cubic lanthanum monoselenide in Fm-3m, cell parameters taken from LaS by PBEsol → density of states within about 0.2 eV of the Fermi energy 0.518 states/eV per atom, mean Fermi velocity ⟨v_F⟩ 7.665 10⁵ m/s
orthorhombic FeNiB2 in Pmn2_1, ε_biax = -1.2% in the (001) plane by PBE (remark: doubtful) → density of states within about 0.2 eV of the Fermi energy 0.371 states/eV per atom
monoclinic CoPdSi2 in P2_1, ε_biax = -1.5% in the (001) plane by PBE → density of states within about 0.2 eV of the Fermi energy 0.413 states/eV per atom
trigonal TiMoN2 in P-3m1, external pressure of 15 GPa by LAK → density of states within about 0.2 eV of the Fermi energy 0.254 states/eV per atom
monoclinic RuNiGeSi in Pm by PBEsol (remark: doubtful) → density of states within about 0.2 eV of the Fermi energy 0.250 states/eV per atom
orthorhombic Fe3CoPdAu in Amm2, cell parameters taken from Fe3CoPdNi by r2SCAN → density of states within about 0.2 eV of the Fermi energy 0.516 states/eV per atom, spin polarisation in the vicinity of the Fermi level -49.09 %, largest local spin magnetic moment μ_spin 2.957 Bohr magnetons
monoclinic ordered Sn0.5Ge0.125Si0.375 in Pm by PBE → density of states within about 0.2 eV of the Fermi energy 0.083 states/eV per atom
rutile tungsten dioxide by PBEsol → density of states within about 0.2 eV of the Fermi energy 0.262 states/eV per atom
rhombohedral sodium titanium disulfide in R-3m by r2SCAN → density of states within about 0.2 eV of the Fermi energy 0.566 states/eV per atom, mean Fermi velocity ⟨v_F⟩ 3.392 10⁵ m/s
trigonal CrCdSTe in P3m1, [1-100] axis strained uniaxially by +1% by PBEsol → density of states within about 0.2 eV of the Fermi energy 0.555 states/eV per atom, mean Fermi velocity ⟨v_F⟩ 3.469 10⁵ m/s, spin polarisation in the vicinity of the Fermi level 2.68 %, largest local spin magnetic moment μ_spin 3.196 Bohr magnetons, strain energy per atom 0.265 meV atom⁻¹, axial stress under uniaxial loading (tensile positive) 0.489 GPa
monoclinic Ag3Cu3In2 in Pm by PBE → density of states within about 0.2 eV of the Fermi energy 0.293 states/eV per atom
PbCdO2 in Pmma by PBE+D3(BJ) (remark: doubtful) → density of states within about 0.2 eV of the Fermi energy 0.059 states/eV per atom
monoclinic Au3Ag3Sn2 in Pm by PBE (remark: doubtful) → density of states within about 0.2 eV of the Fermi energy 0.311 states/eV per atom
face-centered cubic cobalt by PW91 → density of states within about 0.2 eV of the Fermi energy 1.182 states/eV per atom, mean Fermi velocity ⟨v_F⟩ 3.729 10⁵ m/s, spin polarisation in the vicinity of the Fermi level -74.04 %, largest local spin magnetic moment μ_spin 1.698 Bohr magnetons [experiment: Co (cubic close-packed (fcc), nanocrystalline, Fm-3m): ordered moment = 1.8 μB (film, 21.6 nm, for Co, 300 K, SQUID magnetometry)]
tetragonal ZrTi3NbN5 in I4mm, ε_biax = -1.5% in the (001) plane by PW91 → density of states within about 0.2 eV of the Fermi energy 0.367 states/eV per atom
trigonal RhPt2Ni in P3m1, cell parameters taken from CoPt2Ni by r2SCAN → density of states within about 0.2 eV of the Fermi energy 1.189 states/eV per atom, mean Fermi velocity ⟨v_F⟩ 3.515 10⁵ m/s, spin polarisation in the vicinity of the Fermi level -34.51 %, largest local spin magnetic moment μ_spin 1.010 Bohr magnetons